DFT results

PBEsol+D3 predicts that MgGeN$_2$(11-20) surface (P3m1, No. 156) (9.6-Å-thick slab) has a theoretical minimum direct band gap of 0.735 eV. Experimentally, MgGeN2 (Pna21) has a band gap of 4.28 eV (film, optical transmittance).